First-principles data

With rVV10, we obtain for C$_{20}$H$_{8}$S$_{2}$ (space group #14) (at 2 GPa) a V/N of 9.6 Å3/atom. Experiment gives C20H8S2 (P21/c) at ambient pressure a volume of 10.75 Å³/atom (173 K, diffraction).
Calculations on Ta4V5 (space group I4/mmm) (on the lattice of Ta4Nb5) with DFT (LDA) yield a density of states within about 0.2 eV of the Fermi energy of 1.901 states/eV per atom.
Calculations on Ti$_{4}$NbN$_{4}$ (space group #87) with DFT-PBEsol (remark: without LO-TO splitting) yield a highest-frequency Γ mode without LO–TO splitting of 616 1/cm.
Calculations on TiCuAl (space group Imma) with DFT-PBEsol yield a density of states within about 0.2 eV of the Fermi energy of 0.822 states/eV per atom, a spin polarisation in the vicinity of the Fermi level of -17.19 % and a highest spin moment of any atom of 0.718 μB.